crystal  space group  system  method  result  experimental value
Sr2N  R-3m  -  GGA-PBEsol  net spin moment 0.00 μB per atom  -
GeSiHI  P3m1  -  r²SCAN  ΔEf -0.03 eV per atom  -
NaNbOCl4  C2  -  evGW0  computed band gap 5.13 eV  -
ordered Mg1.5Cd1.5Ag6Al  R32  -  r²SCAN  net spin moment 0.00 μB per atom  -
Ca3PN  R-3c  -  a symmetry test for piezoelectricity  maximum shear-mode piezoelectric charge constant among all cuts 0.0 pC/N  -
La3TlO  Pm-3m  -  r2SCAN+rVV10  net spin moment 0.00 μB per atom  -
NaNbTe2  P63/mmc  temperature: 600, bands: hse06, doping: 20  Boltzmann transport with scattering in proportion to the density of states (r2SCAN's bands fitted to HSE06's, with spin-orbit coupling)  thermoelectric power for 10²⁰ electrons/cm³ at 600 K assuming a relaxation time inversely proportional to the density of states -210 μV K⁻¹; thermopower at p = 10²⁰ cm⁻³ and T = 600 K with a scattering rate proportional to the density of states 142 μV K⁻¹  -
Ba2LaSbO6  R-3  -  r2SCAN, quasi-harmonic to first order  mean linear thermal expansion coefficient at 300 K from r2SCAN 8.4 10⁻⁶/K; mean linear CTE (300–1000 K, r2SCAN) 9.4 10⁻⁶/K; mode-averaged Grüneisen parameter at 300 K calculated with the r²SCAN functional 1.49  -
NaHoIn7  P4/mmm  -  r²SCAN  volumetric mass density 6.80 g/cm^3; density of states at the Fermi level 0.417 per eV per atom  -
nitrate of potash (KNO3)  R3m  -  r²SCAN  ΔEf -1.06 eV per atom  KNO3 (niter, Pnma): formation enthalpy = -494.5 kJ/mol (298 K)
1T-germanium(II) iodide  -  -  HSE  computed Eg^dir 2.59 eV  band gap = 2.59 eV (optical measurement)
RbPSe2F2  C2/c  -  r2SCAN+rVV10  volumetric mass density 3.39 g/cm^3; energy relative to competing phases 112 meV per atom; atomization energy per atom 3.54 eV per atom  -
TeI  Cm  -  optB86b-vdW  volume 36.8 Å³ per atom  TeI (P-1): volume = 38.41 Å³/atom (diffraction)
LiVWO6  R3  -  r2SCAN+rVV10  volume 10.7 Å³ per atom  -
CsAcSe2  R-3m  -  r2SCAN+rVV10  ΔEf -2.10 eV per atom  -
AcTc4Ga2  Cmmm  -  r²SCAN  net spin moment 0.00 μB per atom  -
PbZrS3  Pnma  -  r2SCAN+rVV10  net spin moment 0.00 μB per atom  -
ordered CsGeBr1.5Cl1.5  P3m1  -  HSE  computed Eg^dir 4.33 eV  -
CaAlSi  I41md  -  r²SCAN  flat-surface solar absorptance 54 %; Q_LSP (−ε′/ε″) at 555 nm 0.00; reflectance R at λ = 555 nm 39 %; visible light transmission (VLT) at 10 nm film thickness 37 %; polarization contrast in reflectance at 555 nm 0 points; intermediate-to-maximum principal plasma frequency ratio 1  -
magnesium wolframate (MgWO4)  C2/m  -  r2SCAN+rVV10  volume 13.3 Å³ per atom  MgWO4 (P2/c): volume = 11.00 Å³/atom (diffraction)
strontium mononitride (SrN)  C2/m  -  r²SCAN  current spin polarization P (majority minus minority) -1 %; smallest principal plasma frequency 0.30 eV; ħω_p,max (r2SCAN) 1.90 eV; resistivity × mean free path (ρλ) 68.2 10⁻¹⁶ Ω m²; best-axis resistivity scaling figure of merit ρ0 × λ 33.8 10⁻¹⁶ Ω m²; ρ × λ (worst-case axis) 957.0 10⁻¹⁶ Ω m²  -
Pb2ZnTeO6  R-3  -  r²SCAN  net spin moment 0.00 μB per atom  -
BaInBi  P-3m1  -  r2SCAN+rVV10  computed band gap 0.00 eV  -
ZnGa2TiN4  Pc  -  r²SCAN  volumetric mass density 5.48 g/cm^3; energy relative to competing phases 29 meV per atom; atomization energy per atom 4.70 eV per atom  -